At the r²SCAN level, In₃AlGa₂N₆ (P31m) shows a computed Eg (direct) of 0.826 eV.
According to HSEsol, a 2D slab of indium(II) sulfide (P-6m2) (3 layers) has a computed VBM–CBM gap of 1.92 eV. As measured, bulk InS (Pnnm) has a band gap of 1.9 eV (single crystal, 300 K, optical measurements).
According to HSE06@PBE, a Mg₂AsI(11-20) slab (R3m) (4.5 Å film) has a computed VBM–CBM gap of 2.58 eV.
At the LDA level, a BaFe₂P₂(101) slab (I4/mmm) (14.5 Å film) (remark: doubtful) shows a work function Φ of 4.47 eV.
According to PBE, a WGe(001) slab (P2₁3) (5.0 Å film) has a surface energy σ of 1.45 J m⁻².
According to PBEsol, a manganese aluminum(110) slab (P4/mmm) (11.6 Å film) has a surface energy σ of 2.20 J m⁻².
According to PBEsol, a neutral Se vacancy (site 1 of 2) in SnPb5S4Se2 (P2/m) (24-atom cell, from the pure elements) has an E_form of 2.01 eV.
According to PBEsol, an IrCoAl₂(110) slab (Fm-3m) (6.2 Å film) has an electronic DOS in a window of about ±0.2 eV centered on the Fermi energy of 0.732 states/eV per atom.